Computed values

| Crystal | Symmetry | Case | Theory | Remark | Result | lab value |
|---|---|---|---|---|---|---|
| Sr2TiSnO6 | I4/m | on the lattice of Sr2ZrSnO6 | r²SCAN | doubtful | hole conductivity effective mass (directional harmonic mean) 1.772 mₑ | - |
| TlAlF₄ | P4/mmm, No. 123 | +1.5% [001] uniaxial strain | GGA-PBEsol | - | energy difference ΔE with respect to the unstrained lattice 0.413 meV per atom; stress along the uniaxial loading direction (positive for tension) 1.133 GPa | - |
| Mg2SnGeO6 | Cm | -1.6% biaxial strain in the (100) plane | GGA-PBEsol | - | distance from Ge to its farthest first-shell neighbor 1.851 angstrom; ε_⊥ (normal to the (100) plane) 1.704 % | - |
| PbHgZn₂Te₄ | Cm, No. 8 | - | GGA-PBEsol | - | effective mass of electrons 0.37 mₑ | - |
| H₂MnFeO₄ | Pmc2₁, No. 26 | pressurized to 4 GPa | GGA-PBEsol | - | N(E) within ~0.4 eV of E_F 0.411 states/eV per atom; electron spin polarization in an energy window around E_F -36.04 %; highest spin moment of any atom 3.421 μB | - |
| NaAgB₂H₈ | P3m1, No. 156 | - | GGA-PBEsol | - | lattice parameter along the a axis 4.349 angstrom; cell length c 8.088 angstrom; ρ 2.012 g cm⁻³; average nearest-neighbor distance ⟨d_NN⟩ 1.370 angstrom | - |
| L12 Pd₃Fe | Pm3̄m, No. 221 | - | revPBE | - | magnetic moment per atom 1.06 μ_B/atom | saturation moment per atom = 1.06 μB (Cu3Au type, 300 K) |
| AlTaO4 | Pbcn | -3% biaxial strain in the (100) plane | GGA-PBE | - | mean biaxial stress (tension positive) -12.64 GPa | - |
| Cd₂HgS₃ | P3m1, No. 156 | - | GGA-PBE | - | hole conductivity effective mass (directional harmonic mean) 0.141 mₑ | - |
| zircon-type ScPO₄ | - | -1% (001) biaxial strain | HSE | - | computed smallest valence-to-conduction band gap at the same k-point 7.109 eV | - |
| MoS₂ | - | isolated sheet | r²SCAN | - | computed E_g 0.00 eV | - |
| SnSi2O6 | C2 | -1.6% biaxial strain in the (001) plane | GGA-PBE | - | lattice parameter along the a axis 9.206 angstrom; b lattice parameter 4.881 angstrom; cell length c 5.803 angstrom; ρ 3.450 g cm⁻³; average nearest-neighbor distance ⟨d_NN⟩ 1.676 angstrom; minimum first-shell distance around O 1.637 angstrom | - |
| Sr₂HfSnO₆ | P4/m, No. 83 | - | HSE06@PBE | - | computed E_g 5.36 eV | - |
| VPt₃Se₈ | P3̄m1, No. 164 | +2% [11̄00] uniaxial strain | DFT-LDA | - | N(E) within ~0.4 eV of E_F 0.415 states/eV per atom; electron spin polarization in an energy window around E_F 36.57 %; highest spin moment of any atom 1.438 μB | - |
| B2 VRu | - | +1% (001) biaxial strain | DFT-LDA | - | mean atomic volume 12.9 Å³ per atom | unstrained VRu (Pm-3m): volume = 13.37 Å³/atom (diffraction) |
| Sc₄GaN₅ | R3̄m, No. 166 | - | GGA-PBEsol | - | ρ 4.920 g cm⁻³; average nearest-neighbor distance ⟨d_NN⟩ 2.203 angstrom; lattice parameter along the a axis 3.138 angstrom; cell length c 37.94 angstrom; average nearest-neighbor distance at the 6-coordinate Ga site 2.162 angstrom | - |